Computed values

According to PBEsol, the tetragonal Rb5Sr2Bi3 (100) surface (I4/mmm, #139) (8.8 Å film) has a mean distance to the nearest neighbour of 3.557 Å, a distance between the film's outermost nuclei of 7.050 Å and a shortest distance between two atoms of 3.296 Å.
According to PBE, zinc-blende CdTe (F-43m) has a longitudinal speed of sound in a polycrystal of 3.109 km/s, a transverse speed of sound in a polycrystal of 1.557 km/s and an elastic Debye temperature of 157.1 K. Measurements on CdTe (F-43m) find a longitudinal speed of sound of 3.4 km/s (zincblende, 300 K), a transverse speed of sound of 1.7 km/s (zincblende, 300 K) and a Debye temperature of 160 K (zincblende, calorimetric, low-temperature limit).
At the LDA level, ε-InSe (P-6m2) (remark: doubtful: the gap is so narrow that the bands may be crossed or inverted) shows a calculated smallest direct gap of 0.079 eV. When InSe (P-6m2) is measured, the band gap is 1.31 eV (4 K, near-band-edge photoluminescence peak).
At the PBE level, the (110) surface of MnCoAlSi (F-43m) (7.9 Å film) (remark: doubtful) shows a density of states within about 0.2 eV of the Fermi level of 1.143 states/eV per atom.
According to rVV10, trigonal HfTiCN (P3m1, #156) has a density of states within about 0.4 eV of the Fermi level of 0.372 states/eV per atom.
At the rev-vdW-DF2 level, the beta-WP2 (010) surface (11.2 Å film) shows a calculated band gap of 0.0 eV. In experiments on bulk WP2 (Cmc21), the band gap is 0 eV (a metal, no gap).
According to HSE06@PBE, the (100) surface of CaPbB4C4 (I422) (8.1 Å film) has an ionization potential of 4.7 eV.
According to GFN1-xTB (tight binding), orthorhombic TaW3Se8 (Pmm2, #25) has a bulk modulus of 56 GPa.
At the SevenNet-l3i5+D3(BJ) (machine-learned potential) level, an oxygen atom occupying a nitrogen lattice site (O_N) (next to 3 Sc and 3 Y) in monoclinic Y2Sc3N5 (C2/m, #12) (1 in 15) shows a substitution energy of -3.2 eV.
At the PBE level, the monoclinic VReSi4 (100) surface (C2/m, #12) (11.5 Å film) (remark: doubtful: it includes the strain energy of another functional's geometry) shows a surface energy of 2.5 J/m².
At the PBE level, the trigonal Al2PAs (11-20) surface (P3m1, #156) (5.9 Å film) shows an electron affinity of 4.5 eV.
According to PBE+D4, orthorhombic Mg5SSe3Te (Imm2, #44) has a calculated smallest direct gap of 1.951 eV.
At the PBEsol level, a carbon atom occupying a boron lattice site (C_B) in RuB2-type OsB2 (25% C) shows a density of states within about 0.4 eV of the Fermi level of 0.201 states/eV per atom.
According to r2SCAN, MoAl5 (R-3c) has a lattice constant a of 4.904 Å and a lattice constant c of 26.19 Å. As measured, it has a = 4.951, c = 26.23 Å (diffraction).
At the PBE level, CaBe2CS (P3m1) shows a volume of 13 Å³ per atom.
At the PBEsol level, trigonal Cd2Zn2S3Se (P3m1, #156) shows a lattice constant a of 3.983 Å and a lattice constant c of 26.38 Å.
According to PET-OMat-S (machine-learned potential), RuPd2Bi3 (R-3c) has an elastic constant C44 of 43.66 GPa, a highest zone-centre vibration of the computed cell of 176.3 cm⁻¹, a Poisson's ratio (Hill average) of 0.345, a longitudinal speed of sound in a polycrystal of 3.394 km/s, a transverse speed of sound in a polycrystal of 1.652 km/s and an elastic Debye temperature of 196.0 K.
At the MACE-MPA-0 (machine-learned potential) level, ScIn3O6 (Pc) shows a formation energy of -2.2 eV per atom.
At the LDA level, the orthorhombic NiGe (010) surface (3.4 Å film) shows a density of states within about 0.2 eV of the Fermi level of 0.763 states/eV per atom.
At the PBEsol level, trigonal HgZn5S3Se3 (P3m1, #156) shows a shear modulus (Hill average) of 27.18 GPa, a Young's modulus (Hill average) of 72.00 GPa, an elastic constant C11 of 109.3 GPa and an elastic constant C12 of 48.31 GPa.
At the LDA level, the orthorhombic TiGaSb (100) surface (Fdd2, #43) (6.6 Å film) shows a surface energy of 1.5 J/m².
At the PBEsol level, rhombohedral CdTi2SnO6 (R3, #146) shows a calculated widest gap near the Fermi level of 1.387 eV and a calculated gap between filled and empty levels of 1.387 eV.
At the WC level, diamond cubic Si (Fd-3m) shows a calculated band gap of 0.5 eV. Experimentally, it has a band gap of 1.1 eV (diamond structure, 0 K).
According to optB88-vdW, monoclinic Ga5N2PSb2 (Cm, #8) has a density of states within about 0.4 eV of the Fermi level of 0.164 states/eV per atom.